Task: estimate the GGA-PBE result for the (11-20) surface of CdMnSe2 [R3m] (4.3 Å film).
Answer: largest spin moment on one atom 4.303 μB

Q: What does GGA-PBE give for the (11-20) face of rhombohedral NaCrSe2 [R-3m] (5.7 Å film)?
A: The largest spin moment on one atom is 2.976 μB.

Q: What does HSE06 hybrid DFT give for trigonal WVS3Se [P3m1]?
A: The largest spin moment on one atom is 1.044 μB.

Q: What does GGA-PBEsol give for Hf2TiVO8 [C222]?
A: The largest spin moment on one atom is 0.919 μB.

Q: What does r2SCAN meta-GGA give for V(Si)^{0} (site 1 of 2) in kyanite (Al2SiO5) (32-atom cell) (remark: doubtful)?
A: The largest spin moment on one atom is 0.740 μB.

Q: What does GGA-PBE give for V(Li)^{0} in orthorhombic LiC [Immm] (under -1% of biaxial strain in the (001) plane, 64-atom cell)?
A: The largest spin moment on one atom is 0.036 μB.

Q: What does SCAN give for monoclinic CsCrP2Te7 [C2]?
A: The largest spin moment on one atom is 3.086 μB.

Q: What does DFT-LDA give for CsMnSb [P4/nmm]?
A: The largest spin moment on one atom is 3.600 μB.
When it is measured, the ordered moment is 4.31 μB (powder, for Mn, 10 K, neutron diffraction).

Q: What does GGA-PBEsol give for Se substituting for I in Cs3RbBr2I2 [R-3m] (1 in 8) (remark: doubtful)?
A: The largest spin moment on one atom is 0.782 μB.

Q: What does GGA-PBEsol give for Ge substituting for Sb (4-fold site) in β-SbO2 [C2/c] (1 in 12) (remark: doubtful)?
A: The largest spin moment on one atom is 0.126 μB.

Task: estimate the GGA-PBEsol result for Bi2ScFeO6 [R3].
Answer: largest spin moment on one atom 3.938 μB

Task: estimate the GGA-PBE result for rhombohedral Mn2TiSnO6 [R3].
Answer: largest spin moment on one atom 4.050 μB

Q: What does GGA-PBEsol give for V(In)^{0} (next to 1 N) in rhombohedral In4NP2As [R3m] (32-atom cell)?
A: The largest spin moment on one atom is 0.300 μB.

Task: estimate the GGA-PBEsol result for cubic BeFeCo2 [Fm-3m].
Answer: largest spin moment on one atom 2.485 μB and highest zone-centre vibration of the computed cell 448.7 cm⁻¹

Q: What does GGA-PBEsol give for cubic HfCoSi [F-43m]?
A: The largest spin moment on one atom is 0.414 μB.

Q: What does rVV10 give for monoclinic MnPS3 [C2/m] (remark: not the ground state)?
A: The largest spin moment on one atom is 4.258 μB.
Experiment gives it an ordered moment of 4.43 μB (for Mn, by neutron diffraction).

Task: estimate the DFT-LDA result for trigonal TiMoN2 [P3m1] (remark: doubtful).
Answer: largest spin moment on one atom 0.009 μB

Task: estimate the GGA-PBEsol result for v(O)^{0} (next to 2 Ti and 1 V) in monoclinic HfTi2VO8 [P2/m] (24-atom cell) (remark: doubtful).
Answer: largest spin moment on one atom 1.676 μB

Task: estimate the DFT-LDA result for a 2D sheet of rhombohedral NiClI [R3m] (1 layer).
Answer: largest spin moment on one atom 1.165 μB

Q: What does GGA-PBEsol give for Co(Ni) (site 1 of 2) in rhombohedral MnNi2TiO6 [R3] (1 in 8)?
A: The largest spin moment on one atom is 2.386 μB.

Task: estimate the PW91 result for a (001) thin film of LaSe (about 9 Å thick, with Gd for the outermost La).
Answer: largest spin moment on one atom 6.751 μB

Task: estimate the GGA-PBEsol result for a 2D sheet of rhombohedral GeCrTe3 [R-3] (1 layer).
Answer: largest spin moment on one atom 3.092 μB

Task: estimate the GGA-PBE result for the (11-20) face of rhombohedral MgNiO2 [R-3m] (4.5 Å film).
Answer: largest spin moment on one atom 1.177 μB

Task: estimate the PBE+D3(BJ) result for P substituting for Se in Al2SeS [P-6m2] (12.5% P).
Answer: largest spin moment on one atom 0.164 μB